PBEsol predicts that LaCO3F (space group P-62m) (remark: doubtful) has a hole mass (harmonic mean over directions) of 2.175 m_e. PET-OMat-S (machine-learned potential) gives MgY2Sc (space group No. 99) (remark: without LO-TO splitting) a top optical phonon of 223 cm-1. MS-PBEl gives a (100) slab of ThOsSi3 (space group No. 107) (thickness t = 8.4 Å) a work function of 4.00 eV. r2SCAN+rVV10 predicts that a neutral Nb monovacancy in Ba3Nb2TiO9 (space group No. 164) (30-atom supercell, elemental reference states) (remark: doubtful: it includes the strain energy of another functional's geometry) has a defect formation energy of 6.15 eV. MACE-MPA-0 (machine-learned potential) gives Sr5Sb4O15 (space group P-3m1) a volume of 13.9 Å³/atom. PBEsol gives Y4CNSe2 (space group No. 10) a density of states within about 0.4 eV of the Fermi level of 0.243 states/eV per atom. HISS gives a (100) slab of Fe4Ni5 (space group No. 139) (thickness t = 7.5 Å) a density of states within about 0.2 eV of the Fermi level of 0.190 states/eV per atom, a spin polarisation near the Fermi level of 39.32 % and a largest spin moment on one atom of 3.341 μB. rev-vdW-DF2 predicts that a neutral native B interstitial in Nb5B2As (space group No. 69) (32-atom supercell, elemental reference states) (remark: doubtful: it includes the strain energy of another functional's geometry) has a defect formation energy of 2.25 eV. N12-SX gives Ti replacing Sc in a sheet of scandium triiodide (ScI3) (on 1 of 8 sublattice sites) an ionization energy of 6.41 eV. HSE06 gives a (010) slab of V3W2Mo3 (space group No. 71) (thickness t = 10.9 Å) a density of states within about 0.2 eV of the Fermi level of 0.532 states/eV per atom. HISS gives a (110) film of Sr2V2O7 (about 12 Å thick (on the ordered crystal's own axes)) a calculated band gap of 5.74 eV. r2SCAN+rVV10 gives a (100) slab of Mn4RhCo3 (space group No. 139) (thickness t = 6.1 Å) a density of states within about 0.2 eV of the Fermi level of 0.550 states/eV per atom, a spin polarisation near the Fermi level of -3.72 % and a largest spin moment on one atom of 3.808 μB. optB86b-vdW predicts that the (11-20) surface of CsNaPH (space group P3m1) (5.1 Å film) has an electron affinity of 1.89 eV. Experiment gives ZnSe (F-43m) a volume of 22.55 Å³/atom (diffraction). r²SCAN gives ZnSe (space group Fm-3m) a volume of 18.8 Å³/atom. PBEsol predicts that NbWMo (space group No. 12) has a calculated band gap of 0.00 eV. r²SCAN gives P substituting for Te in Zr6RuTe2 (space group P31m) (1 in 6) a substitution energy of -0.91 eV.